First-principles data

[DFT-PBEsol] ordered Hg0.75Zn0.25S [Cm], (010) slab, 4.0 Å film: E_vac − E_VBM = 5.7 eV
[r2SCAN+rVV10] Ca5MnP4 (calcium manganese phosphide) [Cm], (010) slab, 6.1 Å film (remark: not the ground state): maximum local spin moment = 4.043 Bohr magnetons
[CAM-B3LYP] beta-Ga2Se3, C_Ga (site 2 of 2), 1 in 12: calculated largest energy gap near the Fermi level = 4.332 eV, calculated E_LUMO − E_HOMO = 4.332 eV, total spin magnetic moment of the cell = 1 Bohr magnetons, maximum local spin moment = 0.532 Bohr magnetons [measured: undoped Ga2Se3 (Cc): band gap = 2.28 eV (optical absorption edge)]
[DFT-PBEsol] BaAsF [C2/m], (010) surface, 8.9 Å film (remark: doubtful: the cell may not be fully relaxed): workfunction = 2.7 eV
[DFT-PBEsol] CaLaCo4As4 [P4/mmm], (101) surface, 3.7 Å film: DOS within ~0.2 eV of EF = 0.919 states/eV per atom, spin polarization around the Fermi energy = -62.24 %, maximum local spin moment = 0.734 Bohr magnetons
[DFT-PBEsol] CaCo2As2 [I4/mmm], (101) surface, 3.7 Å film: DOS within ~0.2 eV of EF = 0.646 states/eV per atom, maximum local spin moment = 0.000 Bohr magnetons
[TASK] Cr2Sn3Si [C2] (remark: not the ground state): magnetic moment = 1.1 μB per atom
[GFN1-xTB (tight binding)] Ru-Pt compound Ru6Pt [P-3m1]: elastic tensor component C44 = 31.83 GPa, Poisson's ratio (Hill) = 0.333
[DFT (r2SCAN)] Rb2NaIrBr6 (rubidium sodium iridium bromide) [P-3m1], (11-20) slab, 11.0 Å film: calculated Eg = 1.8 eV
[MACE-MPA-0 (machine-learned potential)] Ca-Mg-Rh compound Ca2MgRh3 [P63/mmc], (10-10) slab, 14.2 Å film: surface energy = 1.0 J m-2
[DFT-PBEsol] Sr2HgAsSb [Cmc21], (010) surface, 16.7 Å film: surface energy = 0.7 J m-2
[r2SCAN+rVV10] NbZnLaBaO6 [P1], neutral V_O (site 5 of 6), 40-atom cell, from the pure elements: ΔEf = 5.8 eV
[hybrid DFT (HSE06)] In2Ag2Se3Te [C2], Zn_In, 1 in 8: energy of substitution = 0.9 eV
[DFT-PBEsol] Rh-Cu compound RhCu5 [Cmmm]: E_f = 0.0 eV/atom
[r2SCAN-L] omega-phase Ti: DOS within ~0.4 eV of EF = 1.131 states/eV per atom
[hybrid DFT (HSE06)] PtTe [R-3m]: DOS within ~0.4 eV of EF = 0.379 states/eV per atom